Simulation summary

In the lab, Ba2ZnTeO6 (12-layer polytype, R-3m) shows a band gap of 3.52 eV (powder, UV-visible absorption). When Ba2ZnTeO6 [No. 225] is calculated with HSE06 hybrid DFT, the calculated energy gap is 2.75 eV. When Li3Pd2 [No. 166] is calculated with DFT (PBEsol), the ρ(300 K) is 3.6 micro-ohm cm. When Na3NdBi2 [P-3m1] is calculated with DFT (PBEsol), the αK_T (PBEsol, 300 K) is 2.55 MPa/K and the (∂T/∂P)_S at room temperature from PBEsol is 16.8 K/GPa. We ran r2SCAN+rVV10 on Li4CdP2 [No. 166] and found that its net spin moment is 0.00 μB per atom.